First-principles data

Formula & Space group & Case & Functional & Remark & Calculated lowest direct band-gap energy E$_{dir}$ [eV] & observed \\
\hline
KOP$_2$RbSc$_2$ & I4mm & - & OFR2 & doubtful: the gap is so narrow that the bands may be crossed or inverted & 0.210 & - \\
Ba2Pd3O5 & Cmmm & - & HSE06 & doubtful & 1.274 & - \\
ilmenite-type MgSnO3 & R-3 & - & DD-RSH-CAM & - & 6.017 & - \\
PbCd2STe2 & Imm2 & - & DD-PBE0 & - & 1.846 & - \\
CaO$_6$Pb$_2$Zr & P4mm & cell parameters taken from CaTiPb$_2$O$_6$ & GW (G0W0@PBE) & - & 2.756 & - \\
ordered Zr$_{0.5}$Ti$_{0.5}$O$_2$ & Pmmm & - & LDA & - & 1.865 & Zr0.5Ti0.5O2 (alloy, Pbcn): band gap 3.65 eV (diffuse reflectance at room temperature) \\
C$_{12}$H$_{14}$Cl$_2$N$_2$O$_8$ & P-1 & 3 GPa & HISS & - & 5.203 & - \\
mercury sulfide & P3m1 & - & r²SCANh+SOC & - & 0.325 & HgS (red HgS, P3121): band gap 2.1 eV \\